When SrHOCl (space group C2/m) is calculated with DFT (r2SCAN), the average volume per atom is 18.7 Å³ per atom.

When PdPbS2Te (space group C2/m) is calculated with rev-vdW-DF2, the average volume per atom is 28.1 Å³ per atom.

When Cd3STe2 (space group Imm2) (-2% biaxial strain in the (001) plane) is calculated with DFT (PBEsol), the average volume per atom is 30.1 Å³ per atom.

When ordered Ta0.5Nb0.5S4 (space group P422) is calculated with DFT (r2SCAN), the average volume per atom is 18.8 Å³ per atom.

When C14H12N2O4 (P-1) at ambient pressure is measured, the volume is 9.71 Å³/atom (173 K, diffraction). We ran r2SCAN+D3(BJ) on C14H12N2O4 (space group P-1) (at 6 GPa) and found that its average volume per atom is 7.3 Å³ per atom.

When SnW2O8 (space group P-3m1) is calculated with HSE06+D3, the average volume per atom is 16.3 Å³ per atom.

Experimentally, C10H12N2 (Cc) at ambient pressure has a volume of 8.86 Å³/atom (100 K, diffraction). When C10H12N2 (space group Cc) (at 0.5 GPa) is calculated with SCAN+rVV10, the average volume per atom is 8.1 Å³ per atom.

As measured, C14H14N4O6 (P-1) at ambient pressure has a volume of 9.12 Å³/atom (100 K, diffraction). We ran rVV10 on C14H14N4O6 (space group P-1) (at 1.5 GPa) and found that its average volume per atom is 8.3 Å³ per atom.

Measurements on Tl2Te (C2/c) find a volume of 32.68 Å³/atom (293 K, diffraction). We ran MS2 on Tl2Te (space group P-3m1) and found that its average volume per atom is 33.0 Å³ per atom.

In experiments on S (R-3) at ambient pressure, the volume is 24.10 Å³/atom (diffraction). We ran HSE06+D3 on sulfur (space group R-3) (at 1.5 GPa) and found that its average volume per atom is 22.4 Å³ per atom.

When C10H8BI2N2 (space group P-1) is calculated with BEEF-vdW, the average volume per atom is 14.5 Å³ per atom.

We ran B1WC on Sc8Si4TeSe3 (space group R-3m) and found that its average volume per atom is 20.5 Å³ per atom.